Calculated properties

Task: estimate the PET-OMAD-S (machine-learned potential) result for the (11-20) surface of GaBNSb (P3m1) (8.6 Å film).
Answer: surface energy σ 0.2 J m⁻²

Q: What does r2SCAN+rVV10 give for Ge₇Sn₃ (Imm2) (remark: doubtful: it includes the strain energy of another functional's geometry)?
A: The formation energy from the elements is 0.0 eV atom⁻¹.

Task: estimate the PBEsol result for a neutral cesium monovacancy (V_Cs) in ZrRbCsCl₆ (F4̄3m) (36-atom host supercell).
Answer: total spin moment per cell 0.957 μ_B and largest local magnetic moment (spin contribution) 0.044 μ_B

Task: estimate the WC result for the (010) surface of GaAl3PAs3 (Cm) (6.0 Å film).
Answer: electron affinity (EA) 5.1 eV

Q: What does MS2 give for Zn₂Na₂AsSb (P4mm) (remark: doubtful)?
A: The density of states within about 0.4 eV of the Fermi energy is 0.059 states/eV per atom.

Task: estimate the LDA result for the (010) surface of K3Na2Cl5 (Immm) (6.1 Å film) (remark: doubtful: it includes the strain energy of another functional's geometry).
Answer: surface energy σ 0.2 J m⁻²

Q: What does MS2 give for Ga₅InP₃Sb₂As (Pm) (remark: doubtful: it includes the strain energy of another functional's geometry)?
A: The mixing energy relative to InGa₅P₃As₃ and InGa₅P₃Sb₃ in the Pm structure is 3.102 meV atom⁻¹.

Task: estimate the PBE result for GaAlSbBi(112̄0) surface (R3m) (film thickness 4.5 Å).
Answer: ionisation energy 4.7 eV

Q: What does PBEsol give for the (010) surface of Pt3S2Se4 (C2/m) (22.2 Å film)?
A: The WF is 5.1 eV.

Q: What does PBE give for tetragonal zirconia (remark: doubtful: it includes the strain energy of another functional's geometry)?
A: The formation energy from the elements is -3.4 eV atom⁻¹.
Experimentally, ZrO2 (monoclinic, P21/c) has a formation enthalpy of -1080 kJ/mol (298 K).

Q: What does WC give for neutral antisite hafnium on the titanium sublattice (Hf_Ti) (site 2 of 2) in VTi₂HfO₈ (Pm) (24-atom host supercell)?
A: The total spin moment per cell is 2 μ_B and the largest local magnetic moment (spin contribution) is 0.965 μ_B.

Q: What does optB88-vdW give for rock-salt lead selenide(001) surface (film thickness 9.3 Å)?
A: The electron affinity (EA) is 3.9 eV.
In the lab, PbSe (Fm-3m) shows an electron affinity of 4.2 eV.

Q: What does optB86b-vdW give for Ni₂ThP₂(100) surface (P4/nmm) (film thickness 10.2 Å)?
A: The density of states within about 0.2 eV of the Fermi energy is 0.542 states/eV per atom.

Q: What does PBEsol give for the (100) surface of θ-Al2O3 (C2/m) (11.5 Å film)?
A: The ionisation energy is 7.0 eV.

Q: What does PBEsol give for cadmium indium selenide (CdIn₂Se₄) (I4̄2m)?
A: The formation energy from the elements is -0.5 eV atom⁻¹.

Task: estimate the PET-OMat-S (machine-learned potential) result for SrPtZnGa (R3m).
Answer: lowest Γ-point phonon frequency excluding acoustic modes (imaginary reported as negative) 75.73 cm⁻¹

Task: estimate the LDA result for delafossite CoPdO₂(112̄0) surface (R3̄m) (film thickness 8.4 Å).
Answer: average nearest-neighbor distance ⟨dNN⟩ 1.867 angstrom, separation of the film's two opposite outermost atomic planes 6.922 angstrom and shortest interatomic distance d_min 1.806 angstrom

Q: What does PBE give for the (100) surface of HfZrGe2 (Pmmn) (7.9 Å film)?
A: The WF is 3.8 eV.

Q: What does SevenNet-l3i5 (machine-learned potential) give for the (001) surface of CoFe (Imma) (7.9 Å film)?
A: The surface energy σ is 2.6 J m⁻².

Task: estimate the PBEsol result for the (100) surface of Ag2SnTe3 (Imm2) (4.6 Å film).
Answer: average nearest-neighbor distance ⟨dNN⟩ 2.682 angstrom, separation of the film's two opposite outermost atomic planes 2.979 angstrom and shortest interatomic distance d_min 2.681 angstrom

Task: estimate the PET-OMAD-S (machine-learned potential) result for B1 indium nitride.
Answer: average volume per atom 13 A^3/atom
Experimentally, InN (P63mc) has a volume of 15.39 Å³/atom (diffraction).

Q: What does PBE give for the neutral hydrogen interstitial (Hᵢ) in Sc₂PBr₃ (P4/mmm) (relative to the pure elements, supercell of 24 atoms)?
A: The formation enthalpy is -0.9 eV.

Q: What does r2SCAN give for a neutral Ga-on-In antisite in InGa3Sb4 (P-4m2) (32-atom cell)?
A: The avg. 1NN radial relaxation around the defect (+ outward, − inward) is -0.127 angstrom and the maximum host-atom displacement is 0.129 angstrom.

Q: What does rigid-ion Morse (force field) give for TiZrSr₂O₆ (I4/m)?
A: The average volume per atom is 13 A^3/atom.

Task: estimate the PBE+D3(BJ) result for Ta2Pt2S5ClSe2 (P3m1) (far pair) (remark: doubtful: the reference from which the result counts may be unsound).
Answer: E_int of the pair (< 0 for attraction) -1.062 eV

Task: estimate the optB86b-vdW result for the (010) surface of Pb3Sn2S5 (C2/m) (11.7 Å film).
Answer: electron affinity (EA) 3.3 eV

Q: What does PBEsol give for alpha-tantalum(001) surface (film thickness 6.6 Å)?
A: The average nearest-neighbor distance ⟨dNN⟩ is 2.769 angstrom, the separation of the film's two opposite outermost atomic planes is 4.666 angstrom and the shortest interatomic distance d_min is 2.769 angstrom.

Task: estimate the PBE result for the (001) surface of CrB-type CaSi (Cmcm) (15.6 Å film).
Answer: WF 3.2 eV

Q: What does rev-vdW-DF2 give for a neutral Sb-on-Bi antisite (site 2 of 2) in GeBi2Sb2Te7 (P3m1) (36-atom cell, from the pure elements)?
A: The formation enthalpy is 0.2 eV.

Q: What does PBEsol give for the (11-20) surface of TaAs (P-6m2) (10.1 Å film)?
A: The WF is 4.3 eV.

Q: What does PBEsol give for WC-type vanadium nitride(112̄0) surface (film thickness 9.5 Å)?
A: The surface energy σ is 3.7 J m⁻².

Task: estimate the PET-OMAD-S+D3(BJ) (machine-learned potential) result for Bi2In2As3Br3 (Cm).
Answer: bulk elastic modulus 36 GPa